Mo6SnSe8 (space group R-3), Sb substituting for Sn, 1 in 4 by r2SCAN+SOC => density of states within about 0.4 eV of the Fermi level 0.418 states/eV per atom
MgAlGaSe2Te2 (space group #5) by HSE06 => shear modulus (Hill average) 18.57 GPa, Young's modulus (Hill average) 47.84 GPa, energy of mixing from MgGa2Se2Te2 and MgAl2Se2Te2 in the C2 structure 0.756 meV/atom, Poisson's ratio (Hill average) 0.288, longitudinal speed of sound in a polycrystal 3.783 km/s, transverse speed of sound in a polycrystal 2.063 km/s
CuNbO3 (space group P21/c) by PBEsol (remark: doubtful) => hole mass (harmonic mean over directions) 2.563 m_e
Al4N2PAs (space group #156) by PBEsol+D3(BJ)+SOC => density of states within about 0.4 eV of the Fermi level 0.051 states/eV per atom
Ga7N2P2As3 (space group #1), oxygen at the nitrogen position (O_N) (site 2 of 2), 1 of 4 replaced by HSE06 => calculated widest gap near the Fermi level 1.046 eV, calculated gap between filled and empty levels 0.000 eV
Zr4Ag3 (100) surface (space group #139), 6.7 Å thin film by HSE06 => work function 3.36 eV
CsFeMo2O8 (space group #147) by r2SCAN+rVV10 (remark: not the ground state) => largest spin moment on one atom 4.074 μB
Cs2AgPbBr6 (space group I4/m) by SevenNet-0 (machine-learned potential) => volume 37.8 Å³ per atom
InGaNAs (space group #8) by PET-OMAD-S (machine-learned potential) => shear modulus (Hill average) 37.24 GPa, Young's modulus (Hill average) 97.62 GPa, Poisson's ratio (Hill average) 0.311, Vickers hardness (empirical estimate) 5.623 GPa, longitudinal speed of sound in a polycrystal 4.734 km/s, transverse speed of sound in a polycrystal 2.480 km/s
Ga3Al2N2P3 (010) surface (space group #8), 3.6 Å thin film by PBEsol => surface energy 0.72 J/m²
trirutile Ta2VO6, manganese at the vanadium position (Mn_V), 1 of 4 replaced by PBEsol (remark: not the ground state) => substitution energy 1.06 eV
Zr2GaC (space group R3m) by vdW-DF3-opt1 => density of states within about 0.2 eV of the Fermi level 0.399 states/eV per atom, mean Fermi velocity 4.200 10⁵ m/s
CaMg5La2 (100) surface (space group #139), 12.4 Å thin film by r2SCAN+SOC => density of states within about 0.2 eV of the Fermi level 0.895 states/eV per atom
GaF3 (space group #166) by PET-MAD-S 1.6 (machine-learned potential) => bulk modulus 128 GPa [experiment: GaF3 (R-3c): bulk modulus 28 GPa (powder, angle-dispersive X-ray diffraction up to 10 GPa)]
Mg2Y3In (space group P4/mmm) by r2SCAN => lattice constant a 3.812 Å, lattice constant c 11.24 Å, density 4.373 g/cm³, mean distance to the nearest neighbour 3.271 Å, shortest distance between two atoms 3.266 Å
tetragonal YSi2 (110) surface, 13.8 Å thin film by r2SCAN+SOC => surface energy 0.76 J/m²